Simulation summary

Within G0W0 from r2SCAN, plus r2SCAN's shift by spin-orbit coupling, the rubidium lead chloride RbPb2Cl5 (P21/c) (on the r2SCAN+rVV10 structure) is found to have a calculated smallest direct gap of 5.11 eV. Measurements on it find a band gap of 4.83 eV (monoclinic).
Within revPBE+D3, wolframite-type MgMoO4 (P2/c) is found to have a calculated energy band gap of 2.53 eV. Experiment gives MgMoO4 (C2/m) an optical gap of 4.97 eV (the energy at which the edge's Urbach tails converge, from 100 to 500 K, by optical absorption, on a single crystal).
marcasite iron ditelluride was studied in DFT-LDA, where its magnetic moment equals 0.00 μB/atom.
rock-salt lanthanum mononitride was studied in HSE, where its volume per atom equals 18.5 Å3/atom. Measurements on it find a volume of 18.30 Å³/atom (diffraction).
bertrandite (Be4Si2O7(OH)2) was studied in vdW-DF2, where its lattice parameter a equals 8.841 Å, its lattice constant b equals 15.506 Å and its c-axis lattice parameter equals 4.652 Å. As measured, Be4Si2O7(OH)2 (Cmc21) has a = 8.713, b = 15.268, c = 4.568 Å (diffraction, on the paper's own axes).
chalcopyrite lithium indium ditelluride was studied in vdW-DF2, where its volume per atom equals 36.2 Å3/atom.
antimony sulfide bromide (Pnma) (on the r2SCAN+rVV10 structure) was studied in TASK, where its calculated energy band gap equals 2.57 eV. In experiments on SbSBr (Pnma), the optical gap is 2.22 eV (optical absorption).
Within revTPSS, indium trifluoride (R-3c) is found to have a ΔH_f of -2.47 eV/atom. When it is measured, the formation enthalpy is -1189.9 kJ/mol (298 K).
Fe7C3 (Pnma) was studied in PET-OMat, Reuss's bound at 300 K, on a structure that the potential relaxed and DFT didn't, where its bulk modulus B_0 equals 237 GPa. Measurements on Fe7C3 (hexagonal, ferromagnetic, P63mc) find a bulk modulus of 201 GPa (300 K, powder XRD in diamond-anvil cell and multi-anvil press).
Within r²SCAN, cubic potassium metatantalate is found to have a bulk modulus B_0 of 209 GPa. When it is measured, the bulk modulus is 230 GPa.
CePt (Cmcm) was studied in r2SCAN+rVV10, where its magnetic moment equals 0.52 μB/atom.
Within HSEsol, KYbSiS4 (P21) is found to have a volume per atom of 23.8 Å3/atom. Experiment gives it a volume of 24.10 Å³/atom (298 K, diffraction).